Calculated properties

Within r2SCAN, monoclinic NiCaBa (P21/m, monoclinic) is found to have a calculated energy gap of 0.0 eV.
In experiments on FeBaO3 (R3m) at ambient pressure, the volume is 13.08 Å³/atom (293 K, diffraction). cubic FeBaO3 (at 3 GPa) was studied in HSE06, where its cell volume per atom equals 12 A^3/atom.
PdAl2 (P-62m) was studied in MACE-MPA-0 (machine-learned potential), where its Voigt–Reuss–Hill shear modulus equals 42.45 GPa, its E_Hill equals 114.2 GPa, its elastic stiffness coefficient c11 equals 225.3 GPa, its elastic stiffness coefficient c12 equals 121.7 GPa, its elastic stiffness coefficient c13 equals 94.61 GPa and its elastic stiffness coefficient c33 equals 120.0 GPa.
Measurements on unstrained Si3N4 (amorphous) find a band gap of 5.0 eV (approximate value). Within r2SCAN, beta-silicon nitride (+1.12% shear strain between [0001] and [1-100]) is found to have a calculated energy gap of 5.0 eV.